Within PBE, the Zr_La defect in Au5La2Pd5 (space group P-3m1, trigonal) (1/6 substitution) is found to have a substitution energy of 1.84 eV.

Within PBEsol, Al2As3Ga (space group Immm, orthorhombic) is found to have a cell volume per atom of 18.4 Å^3/atom.

Within RPBE, the V_N⁰ defect (site 2 of 8) in GeN4Si2 (space group Pm, monoclinic) (relative to the pure elements, supercell of 28 atoms) (remark: doubtful: it includes the strain energy of another functional's geometry) is found to have a formation enthalpy of 2.90 eV.

Within PBEsol, S substituting for C in Ti4InAlC2 (space group P-6m2) (1 in 8) is found to have a substitution energy of -0.29 eV.

A neutral Te-on-Bi antisite (site 2 of 2) in PbBi4Te7 (space group P-3m1) (36-atom cell, from the pure elements) was studied in r²SCAN+D3(BJ), where its formation enthalpy equals 1.59 eV.

chalcopyrite silver gallium sulfide(110) surface (space group I-42d, tetragonal) (d_slab = 6.0 Å) was studied in PBE0@PBE, where its theoretical energy gap equals 3.76 eV. In the lab, bulk AgGaS2 (I-42d) shows a band gap of 2.58 eV.

A neutral Cu interstitial in SnGeSi14 (space group P-42m) (32-atom cell) was studied in PBEsol, where its theoretical E_gap (HOMO-LUMO) equals 0.000 eV.

Within PBEsol, CoFe2Ni2(110) surface (space group I4/mmm, tetragonal) (d_slab = 3.5 Å) is found to have a theoretical energy gap of 0.00 eV.

Within rev-vdW-DF2, a two-dimensional (2D) nanosheet of ClFe2P (space group P4mm, tetragonal) (4 ML) (remark: doubtful) is found to have a N(E) within ~0.2 eV of EF of 0.726 states/eV per atom.

Within r²SCAN+D3(BJ), the Bi_Se defect (site 1 of 7) in Hf4Se7Te (space group Pm, monoclinic) (7.14% Bi doping) (remark: doubtful: the moment doesn't fit the electron count, so bands are partly filled on this k-mesh) is found to have a total magnetic moment per cell of 0.556 μ_B and a highest spin moment of any atom of 0.158 μ_B.

The (0001) surface of hexagonal La2O3 (space group P-3m1) (18.5 Å film) was studied in LDA (remark: doubtful: it includes the strain energy of another functional's geometry), where its surface energy equals 1.00 J/m².

The P_Ga⁰ defect in gallium phosphide (space group R-3m, rhombohedral) (+0.75% biaxial (0001) strain, 28-atom supercell, P-rich conditions) was studied in PW91 (remark: doubtful: it includes the strain energy of another functional's geometry), where its formation enthalpy equals 1.50 eV.

Within HSE06@PBE, the Te_i⁰ defect in GeSb2Se2Te2 (space group R3m, rhombohedral) (supercell of 28 atoms) is found to have a theoretical largest energy gap near the Fermi level of 0.325 eV and a theoretical E_gap (HOMO-LUMO) of 0.325 eV.

Within r2SCAN, CHf2N2Zr (space group P3m1, trigonal) is found to have a cell parameter a of 3.249 Å and a cell parameter along the c axis of 7.943 Å.

Within PBEsol, CdGaInSe4 (space group I-4, tetragonal) is found to have a cell volume per atom of 26.4 Å^3/atom.

ferroelectric orthorhombic zirconia(100) surface (d_slab = 7.9 Å) was studied in PW91, where its ionization energy equals 7.36 eV.

The Sn_Sb defect in CsMnSb (space group P4/nmm, tetragonal) (1/8 substitution) was studied in PBEsol, where its cell parameter a equals 4.543 Å, its cell parameter along the c axis equals 9.239 Å, its average distance from the impurity site to the 4 nearest atoms equals 2.720 Å and its volume change per atom equals 0.056 %.

The (0001) surface of lonsdaleite (C) (space group P63/mmc) (12.5 Å film, hydrogen-capped) was studied in HSE06@PBE, where its theoretical lowest direct bandgap equals 3.041 eV. Measurements on bulk C (diamond, Fd-3m) find a smallest direct gap of 7.4 eV (298 K).

Ge4Ni2PdPt (space group Pm, monoclinic) was studied in PBEsol, where its formation energy from the elements equals -0.44 eV per atom.

Within PBEsol, GdLi (space group Pm-3m) is found to have a cell parameter a of 3.686 Å, a theoretical density of 5.443 g/cm³, a mean NN distance of 3.192 Å and a minimum distance between any two atoms of 3.192 Å.

Within PBE, AgBiS(010) surface (space group Pnma, orthorhombic) (d_slab = 6.6 Å) is found to have a surface energy of 0.18 J/m².

Within LDA, the P_Se defect (next to 2 Cd and 2 Hg) in Cd3HgS2Se2 (space group Pmm2, orthorhombic) (1/8 substitution) is found to have a theoretical E_gap (HOMO-LUMO) of 0.000 eV.

Within r2SCAN, AlCuNi(11-20) surface (space group P3m1, trigonal) (d_slab = 5.3 Å) (remark: doubtful: it includes the strain energy of another functional's geometry) is found to have a surface energy of 1.78 J/m².

The Ta_Al⁰ defect in Al3Sc2Ta2 (space group Cmmm, orthorhombic) (supercell of 28 atoms) was studied in PBEsol, where its mean radial displacement of the defect's first coordination shell (positive outward) equals -0.002 Å and its maximum host-atom displacement Δr_max equals 0.038 Å.

Within PBEsol, the (010) surface of marcasite-type FeSe2 (space group Pnnm) (17.4 Å film) (remark: doubtful) is found to have an electron affinity of 4.83 eV.

Within PBEsol, Na2BaCdSb2 (space group Pmc21) is found to have a formation energy from the elements of -0.62 eV per atom.

GeO6Se2 (space group P2_1/c, monoclinic) was studied in HSE06@PBE, where its theoretical lowest direct bandgap equals 5.746 eV. As measured, GeO6Se2 (P21/c) has a band gap of 5.27 eV (powder, optical diffuse reflectance).

Within rev-vdW-DF2, a two-dimensional (2D) nanosheet of O4PdW (space group Cmmm, orthorhombic) (layer number N = 1) (remark: doubtful) is found to have a N(E) within ~0.2 eV of EF of 0.212 states/eV per atom.

Within optB88-vdW, sulfur (space group Pm-3m, cubic) is found to have a cell volume per atom of 17.9 Å^3/atom. When S (Fddd) is measured, the volume is 25.76 Å³/atom (298 K, diffraction).

Ge4SeSnTe4(11-20) surface (space group R3m, rhombohedral) (d_slab = 6.3 Å) was studied in HSE03, where its theoretical lowest direct bandgap equals 1.044 eV.

As2In5P3(100) surface (space group I-4m2, tetragonal) (d_slab = 6.3 Å) was studied in SevenNet-0 (machine-learned potential), where its surface energy equals 0.47 J/m².

Within PBEsol, the (010) surface plane of brookite (titanium dioxide) (d_slab = 13.8 Å) is found to have an ionization energy of 7.79 eV. In the lab, TiO2 (phase not stated) shows an ionisation energy of 7.3 eV.